InGaAlP3 (P3m1, trigonal), (10-10)-plane biaxial strain: +1% by PBEsol => lattice constant c 19.61 angstrom, ρ_calc 3.797 g/cc, ⟨d_NN⟩ 2.396 angstrom, minimum first-shell coordination distance d_min of In 2.489 angstrom, longest center-to-vertex distance in the In coordination polyhedron 2.561 angstrom, out-of-plane strain normal to (10-10) -0.683 %
Sb4S3Te3 (Immm) by PET-OMat-S (machine-learned potential) => lowest zone-center optical phonon frequency (negative if imaginary) -100.9 cm^-1
anatase (titania), -1% strain applied along the [001] axis by LDA => average volume per atom 11.0 Å^3/atom; vs experiment: unstrained TiO2 (I41/amd): volume = 11.35 Å³/atom (298 K, diffraction)
hcp Zn (P63/mmc) by PBEsol (remark: without LO-TO splitting) => highest optical phonon frequency at Γ 140 cm^-1; vs experiment: highest zone-centre phonon = 4.57 THz (hcp, 80 K, Γ3+ mode)
HfZr2O6 (C2, monoclinic), +2.4% [100] uniaxial strain, lateral dimensions fixed by PBEsol => electron effective mass 0.64 mₑ
Ta8Nb2C5 (C2/m, monoclinic) by PBE (remark: doubtful: it includes the strain energy of another functional's geometry) => ΔE_f -0.64 eV/atom
tantalum phosphide (P63/mmc, hexagonal) by r²SCAN+rVV10 => average volume per atom 15.6 Å^3/atom
ScCu2InO4 (P-3m1, trigonal), +1% strain applied along the [1-100] axis by MACE-MPA-0+D3(BJ) (machine-learned potential) => average volume per atom 13.5 Å^3/atom
Pd5AuSn2 (Amm2, orthorhombic) by PBEsol => average volume per atom 16.1 Å^3/atom
Ba3WSe6 (Fm-3m, cubic) by AM05 => DOS near E_F (about ±0.2 eV) 0.462 states/eV per atom
ScLaO3 (R32) by HSE06 => calculated bandgap energy 5.37 eV; vs experiment: ScLaO3 (Pnma): band gap = 6.0 eV (onset of optical conductivity)
TlInV2O6 (R3, rhombohedral) by PBEsol => lattice constant c 23.71 angstrom, ρ_calc 3.638 g/cc, ⟨d_NN⟩ 1.772 angstrom
omega-phase titanium, +0.5% strain applied along the [11-20] axis by WC => DOS near E_F (about ±0.2 eV) 0.994 states/eV per atom, ⟨v_F⟩ 2.194 10⁵ m/s
Ba2ZrSnO6 (P4/mmm, tetragonal), external pressure of 12 GPa by PBE => calculated min. direct gap 4.008 eV; vs experiment: BaZr0.5Sn0.5O3 (alloy, Pm-3m) at ambient pressure: band gap = 4.2 eV (UV-vis diffuse reflectance at room temperature)
ZnSbPO (P4/nmm), at 3 GPa by r2SCAN => DOS near E_F (about ±0.2 eV) 0.057 states/eV per atom
CoPt2Ni (Cmmm) by PBEsol (remark: not the ground state) => average volume per atom 12.9 Å^3/atom
Lu2AsPO8 (I-4m2, tetragonal), (100)-plane biaxial strain: +0.8% by PBEsol => total energy per atom referenced to zero strain 1.568 meV per atom, mean biaxial stress (tension positive) 2.986 GPa
Ta3VO10 (P-4, tetragonal) by PBEsol => average volume per atom 13.6 Å^3/atom
pyrite-type palladium diselenide by PBE => Poisson's ratio ν_H in the Hill approximation 0.404, longitudinal sound speed in the polycrystalline material 3.875 km s⁻¹, polycrystalline transverse sound velocity 1.554 km s⁻¹, Debye temperature from elastic wave velocities 191.4 K
perovskite SrVO3, without spin polarization by r2SCAN => DOS near E_F (about ±0.4 eV) 0.329 states/eV per atom
silver orthoborate (R32, rhombohedral), +1.2% strain applied along the [0001] axis by PBEsol (remark: doubtful: the average over energy may be far from the value at the Fermi level itself, and can even change the other way) => DOS near E_F (about ±0.2 eV) 0.246 states/eV per atom
SrCaAsCl (Pmmm) by PBEsol => ΔE_f -1.62 eV/atom
Zr3Ge3N8 (C2, monoclinic) by PBE => average volume per atom 13.0 Å^3/atom
HfVO4 (I-4m2) by PBE => lattice constant a 3.874 angstrom, lattice constant c 10.06 angstrom, ρ_calc 6.451 g/cc, ⟨d_NN⟩ 1.969 angstrom, minimum first-shell coordination distance d_min of O 1.955 angstrom, longest center-to-vertex distance in the O coordination polyhedron 2.174 angstrom